Calculated properties

chalcopyrite LiInTe2 by PBE+D3 -> calculated electronic band gap 1.53 eV [lab value: band gap 1.46 eV (chalcopyrite)]
TlSe-type TlInTe2 by r²SCAN, corrected for spin-orbit coupling -> formation energy per atom -0.45 eV/atom
BaY2ZnO5 in Pnma by PBE0 -> total (electronic + ionic) dielectric constant 19.9 [lab value: static permittivity 15.4 (ceramic, at 10 GHz)]
Rb2In2(Te4O10)(TeO3)2 in P-1 by DFT (PBE) -> volume 18.6 Å3/atom [lab value: volume 17.27 Å³/atom (298 K, diffraction)]
perovskite KCoF3 in Pm-3m by PBE+D3 (remark: the highest of several) -> zone-center LO phonon frequency 479 cm⁻¹
rock-salt KF by DFT (PBEsol) -> unit-cell edge length a 5.304 Å [lab value: a = 5.347 Å (298 K)]
K2Hg3Sn2S8 in Aea2 by r²SCANh -> formation energy per atom -0.67 eV/atom
TmNi2B2C in I4/mmm by DFT-LDA -> unit-cell edge length a 3.422 Å, c-axis lattice parameter 10.298 Å [lab value: a = 3.487, c = 10.586 Å (295 K, neutron diffraction)]
kamiokite (Fe2Mo3O8) by vdW-DF3-opt2 (remark: in its own antiferromagnetic order) -> net spin moment 0.00 μB per atom
AlAs by optB88-vdW -> volume 23.3 Å3/atom [lab value: volume 22.67 Å³/atom (diffraction)]
CsCl-type LaAg in Pm-3m by MS2 -> volume 27.0 Å3/atom [lab value: volume 26.58 Å³/atom (diffraction)]
BaZnOS in Cmcm by MS2 -> unit-cell edge length a 3.942 Å, lattice parameter b 12.880 Å, c-axis lattice parameter 6.093 Å [lab value: a = 3.962, b = 12.854, c = 6.117 Å (240 K, diffraction, on the paper's own axes)]
baryte (BaSO4) by HSE06 hybrid DFT -> shear modulus of a randomly oriented polycrystal 15.7 GPa, Young's modulus (isotropic average) 42.8 GPa, Poisson's ratio (polycrystalline average) 0.367, elastic stiffness constant C11 88.3 GPa, elastic stiffness constant C12 44.3 GPa, elastic stiffness constant C13 35.2 GPa [lab value: shear modulus 23.8 GPa (barite, isotropic polycrystal average), Young's modulus 57.8 GPa (barite, polycrystal, natural massive barite), Poisson's ratio 0.31 (barite, isotropic polycrystal average)]
chalcopyrite CdSnP2 by SCAN -> calculated electronic band gap 0.68 eV [lab value: band gap 1.17 eV]
GdIn3 in Pm-3m by MACE-MPA-0 (a learned potential that was trained on PBE), at its own relaxed structure and not DFT's -> volume 25.4 Å3/atom
orthorhombic BeSiN2 in Pna21 by r²SCANh -> bulk modulus B_0 241 GPa
Cr2SiO4 in Fddd by rev-vdW-DF2 -> calculated electronic band gap 1.72 eV
cubic spinel CdCr2O4 by HSE06+D3 -> calculated electronic band gap 4.08 eV
LuCoC2 in Amm2 by revPBE -> site-resolved spin magnetic moment of Co 0.00 μ_B
rutile NiF2 in P42/mnm by revPBE+D3 (remark: D3 may have made this false) -> formation energy per atom -1.57 eV/atom [lab value: formation enthalpy -159.5 kcal/mol (rutile)]
Zn2GeO4 in R-3 by r²SCANh -> calculated electronic band gap 3.73 eV [lab value: band gap 4.68 eV]
tetragonal BiOCl in P4/nmm by DFT-LDA (remark: the highest of several in any direction) -> zone-center LO phonon frequency 533 cm⁻¹
CeS in Fm-3m by PBE+D3 -> elastic stiffness constant C33 265 GPa, elastic stiffness constant C44 29.0 GPa, elastic stiffness constant C66 29.0 GPa
α-B6O by rev-vdW-DF2 -> formation energy per atom -0.73 eV/atom